crystal & symmetry & method & result & measured \\
\hline
Mg6O7Zn & R-3m, no. 166 & PBE & electron band mass 0.42 m0 & - \\
CaCu5-type Ni5Y & - & PET-OMat-S (machine-learned potential) & cell volume per atom 13.5 Å^3/atom & volume 13.58 Å³/atom (diffraction) \\